[DFT (PBEsol)] BaFe4LaO7 in #82: magnetic moment per atom = 1.31 Bohr magnetons per atom
[BEEF-vdW] CoIr2Ru2 in #160: magnetic moment per atom = 0.33 Bohr magnetons per atom
[WC] CuGa2Mn in #123: magnetic moment per atom = 0.59 Bohr magnetons per atom
[DFT (PBEsol)] Co6Cu in #12: magnetic moment per atom = 1.39 Bohr magnetons per atom
[HSE12] LaMnNSi in #129, AFM stacking of FM (001) layers: magnetic moment per atom = 0.00 Bohr magnetons per atom
[DFT (PBEsol)] Fe2La3Sn7 in #65: magnetic moment per atom = 0.17 Bohr magnetons per atom
[DFT-LDA] CrSCl in P3m1, at 4 GPa: magnetic moment per atom = 1.00 Bohr magnetons per atom
[r2SCAN+SOC] VRuFeIn in F-43m, on the lattice of TaRuFeIn (remark: doubtful): magnetic moment per atom = 0.39 Bohr magnetons per atom
[DFT (PBEsol)] CoFe5Si2 in #115: magnetic moment per atom = 1.15 Bohr magnetons per atom
[DFT-LDA] RbMgCrCl6 in P312: magnetic moment per atom = 0.33 Bohr magnetons per atom
[HSE06 hybrid DFT] FeH4K2O10S2 in #2: magnetic moment per atom = 0.21 Bohr magnetons per atom
[DFT (PBEsol)] Co2FeGa4 in #139, +2.4% equibiaxial strain in (001), other strain components zero: magnetic moment per atom = 0.00 Bohr magnetons per atom
[DFT (PBEsol)] B4PuRu in #65, +2% uniaxial strain parallel to [010] (remark: not the ground state): magnetic moment per atom = 0.75 Bohr magnetons per atom
[r2SCAN meta-GGA] InNiPd4 in #65: magnetic moment per atom = 0.19 Bohr magnetons per atom
[r2SCAN meta-GGA] MnAl in Pm-3m, -0.5% biaxial strain in the (110) plane: magnetic moment per atom = 1.59 Bohr magnetons per atom
[PBEsol+U] MoSbF6 in R-3: magnetic moment per atom = 0.38 Bohr magnetons per atom
[TASK] KFeSe2 in C2/c, -0.75% biaxial strain in the (001) plane: magnetic moment per atom = 0.00 Bohr magnetons per atom
[PBEsol+SOC] MgNiPt2 in #123, spin-polarized, FM: magnetic moment per atom = 0.14 Bohr magnetons per atom
[DFT (PBEsol)] MoS2Se2V in #187: magnetic moment per atom = 0.11 Bohr magnetons per atom
[DFT-LDA] CuP2U in #129: magnetic moment per atom = 0.46 Bohr magnetons per atom [experiment: CuP2U (I4/mmm): net moment 0.245 μB/atom (by magnetic measurements, on a single crystal)]
[DFT-LDA] Ti2CoAl in I4/mmm: magnetic moment per atom = 0.08 Bohr magnetons per atom
[AK13] C32H22CuN8O4S4 in P1, at 2 GPa: magnetic moment per atom = 0.01 Bohr magnetons per atom
[r2SCAN+SOC] AlB2Fe2 MAB phase: magnetic moment per atom = 0.60 Bohr magnetons per atom [experiment: saturation moment per atom 0.5 μB (orthorhombic AlFe2B2 type, powder, SQUID magnetometry)]
[DFT-LDA] CoCuIrRh in #156, spin arrangement: tetrahedral: magnetic moment per atom = 0.00 Bohr magnetons per atom